How well do first-principles methods describe CH6N2 (P21/c)?

Volume: calculated: r²SCAN+rVV10 7.37 Å³/atom | experiment: 8.02 Å³/atom (diffraction)